## Hf2VPt [P4/mmm], (110) surface, 6.9 Å film
r²SCAN results
calculated band gap: 0.0 eV

## hexagonal gadolinium sesquioxide [P-3m1, no. 164], (11-20) slab, slab thickness = 3.7 Å
HISS results
calculated band gap: 4.4 eV
expt.: bulk Gd2O3 (Ia-3): band gap 5.2 eV

## TlMnCl3 [Pnma]
PBEsol results
calculated band gap: 1.6 eV

## Y4N2S2Se [C2/m, no. 12], (010) slab, slab thickness = 7.6 Å
HISS results
calculated band gap: 2.9 eV

## intermetallic SrGa2Al [Pnma, no. 62], (001) slab, slab thickness = 17.2 Å
WC results
calculated band gap: 0.0 eV

## WCoNi2 [I4/mmm], (100) surface, 7.0 Å film
HSE03 results
calculated band gap: 0.0 eV

## rhombohedral strontium monouranate, (11-20) slab, slab thickness = 3.9 Å
HSE06 results
calculated band gap: 3.9 eV

## intermetallic CaNi4Sn2 [I4/mcm, no. 140], (101) slab, slab thickness = 5.4 Å
HSE06 results
calculated band gap: 0.0 eV

## InSbS [Cm, no. 8]
r²SCAN results
calculated band gap: 1.1 eV

## vanadium molybdenum chromium nitride VMo2CrN4 [P-6m2, no. 187], (11-20) slab, slab thickness = 4.1 Å
HSE06 results
calculated band gap: 0.0 eV

## intermetallic PtAuAg2 [C2/m, no. 12]
HSE06 results
calculated band gap: 0.0 eV

## intermetallic Ti3Ir [Fm-3m, no. 225], (110) slab, slab thickness = 6.6 Å
r2SCAN+SOC results
calculated band gap: 0.0 eV
expt.: bulk Ti3Ir (Pm-3n): band gap 0 eV (a metal, no gap)

## Ti2Au [I4/mmm], (001) surface, 5.6 Å film
PBEsol+DMFT results
calculated band gap: 0.0 eV

## intermetallic LaYAgAl [P4mm, no. 99], (110) slab, slab thickness = 7.6 Å
r2SCAN+SOC results
calculated band gap: 0.0 eV

## intermetallic Ir4Pt4Cu5Ni [P1, no. 1]
r²SCAN results
calculated band gap: 0.0 eV

## titanium aluminum carbide Ti6Al2C [Fm-3m, no. 225]
BEEF-vdW results
calculated band gap: 0.0 eV

## BaSrNiPtPb6 [Amm2]
rMGGAC results
calculated band gap: 0.0 eV

## intermetallic VPt3, (001)-oriented film, ~9 Å thick ({0001} of the parent hexagonal lattice), outermost Pt replaced by Rh
HSE06 results
calculated band gap: 0.0 eV

## intermetallic Au6Ag2Zn3 [C2/m, no. 12]
HISS results
calculated band gap: 0.0 eV

## hafnium iridium silicide Hf2IrSi2, (100)-oriented film, slab thickness of about 8 Å, indexed in the ordered cell, Ir atoms nearest the surface replaced with Ru
HSE06 results
calculated band gap: 0.0 eV

## ordered Ta0.5Nb0.5Zn3 [Pmm2, no. 25]
rMS-RPBEl results
calculated band gap: 0.0 eV

## intermetallic Ba2Ag, (100)-oriented film, approximately 12 Å thick, with Cu on the outermost Ag sites
HSE06 results
calculated band gap: 0.0 eV

## Hf3S3Se2Te [R3, no. 146], 2D slab, layer count 2
HLE16 results
calculated band gap: 0.7 eV

## MgLu2TiO6 [P21/c]
SOGGA results
calculated band gap: 3.4 eV

## intermetallic Sr8Ca [I4/mmm, no. 139], (110) slab, slab thickness = 17.6 Å
HSE06 results
calculated band gap: 0.0 eV

## nickel germanide Ni5Ge [C2/m, no. 12]
HSE06 results
calculated band gap: 0.0 eV

## CsRbScAgF6 [R3, no. 146]
LDA results
calculated band gap: 3.2 eV

## iron arsenide Fe5As [Cmmm, no. 65], (010) slab, slab thickness = 5.9 Å
BEEF-vdW results
calculated band gap: 0.0 eV

## intermetallic Pb7GaSn [P312, no. 149]
PBEsol results
calculated band gap: 0.0 eV

## Ti3CN2 [P4/nmm, no. 129]
HSE06 results
calculated band gap: 0.0 eV

## intermetallic V3Cr4 [R3m, no. 160]
HSE06 results
calculated band gap: 0.0 eV

## intermetallic LiSrBi [P4/nmm, no. 129]
PBEsol+D3(BJ) results
calculated band gap: 0.6 eV